DFT results

BeGeP2 (I-42d)
functional: HSE
calculated E_g^dir: 1.92 eV

V2O5 (C2/m)
functional: r²SCAN+rVV10
calculated E_g^dir: 2.65 eV
experiment: V2O5 (Pmmn): smallest direct gap = 2.3 eV (powder, diffuse reflectance)

Cs2PdAs2 (Cmcm)
functional: HSE
calculated E_g^dir: 1.77 eV

K3Ag3As2 (R-3m)
functional: HSE
calculated E_g^dir: 1.64 eV

LiVO3 (R3c)
functional: HSE
calculated E_g^dir: 4.08 eV
experiment: LiVO3 (C2/c): band gap = 3.1 eV (powder, 295 K, diffuse reflectance)

BaAg2Se2 (I41/amd)
functional: HSE
calculated E_g^dir: 2.83 eV

MgTi2Ir2Sn2 (I-42d)
functional: HSE
calculated E_g^dir: 1.67 eV

BaAg2O4 (I41/a)
functional: HSE
calculated E_g^dir: 2.57 eV
ρ: 6.58 g/cm³

BaZr(AsO4)2 (C2/m)
functional: r²SCAN
calculated E_g^dir: 4.51 eV

FrB3O5 (P212121)
functional: r²SCAN
calculated E_g^dir: 5.69 eV

Li2SnTe2 (P-3m1)
functional: HSE
calculated E_g^dir: 1.15 eV

ScAl3C3 (P63/mmc)
functional: HSE
calculated E_g^dir: 2.31 eV

CuI (P-3m1)
functional: HSE
calculated E_g^dir: 2.95 eV
experiment: CuI (F-43m): band gap = 3.1 eV (approximate value)

chalcopyrite AgGaSe2
functional: HSE
calculated E_g^dir: 1.40 eV
experiment: band gap = 1.7 eV (optical absorption edge)

ZrV2O6Br2 (P-3m1)
functional: HSE
calculated E_g^dir: 2.84 eV

SnGeO3 (P-31m)
functional: HSE
calculated E_g^dir: 4.51 eV